Calculated properties

At the MACE-MPA-0 (machine-learned potential) level, NdBi2O4Br (P4/mmm) shows an enthalpy of formation of -2.12 eV/atom. At the LDA level, Pd2 S1 Se3 (P2₁, No. 4) (under uniaxial strain of -0.5% in the [010] direction) (remark: doubtful) shows a mean density of states in a window of roughly ±0.4 eV centred on EF of 0.225 states/eV per atom. At the GGA-PBEsol level, an atomically thin sheet of B1 N1 (under an in-plane biaxial strain of +0.75%) shows a strain energy per atom of 3.244 meV per atom and an avg. in-plane σ2D (tension > 0) of 2.606 N/m. At the PET-MAD-S 1.6+D3(BJ) (machine-learned potential) level, InGaZnO4 (R3m) (remark: without LO-TO splitting) shows a highest phonon wavenumber at q = 0 (without LO–TO splitting) of 653 cm^-1. According to PET-OMat-S (machine-learned potential), B6 La1 (Pm-3m, No. 221) has a lowest Γ-point phonon frequency excluding acoustic modes (imaginary reported as negative) of 171.3 cm^-1. According to RPBE, Ag1 Bi1 O2 (Pmc2₁, No. 26) ((001) in-plane biaxial strain of +2%) has a calculated VBM–CBM gap of 0.87 eV. According to GGA-PBEsol, Ir3 O8 Ti1 (C2/m, No. 12) (10 GPa) has a volume per atom of 10.2 Å³/atom. At the MACE-MPA-0 (machine-learned potential) level, N5 Ti4 Zr1 (R-3m, No. 166) shows a volume per atom of 10.1 Å³/atom. According to r2SCAN0, Al1 N3 Sc1 Y1 (P3m1, No. 156) ((0001) in-plane biaxial strain of +0.5%) has a calculated VBM–CBM gap of 2.34 eV. At the GGA-PBE level, Cs2PbF6 (Fm-3m) (at 0.5 GPa) shows a volume per atom of 22.8 Å³/atom. According to CHGNet 0.3.0+D3(BJ) (machine-learned potential), chalcopyrite CuGaS2 (I-42d) has a volume per atom of 18.2 Å³/atom. In experiments on it, the volume is 18.72 Å³/atom (diffraction). At the GGA-PBE level, α-WO₃ (P4/nmm, No. 129) shows an enthalpy of formation of -2.12 eV/atom. When WO3 (P21/c) is measured, the formation enthalpy is -838.6 kJ/mol, or -2.173 eV/atom (298 K).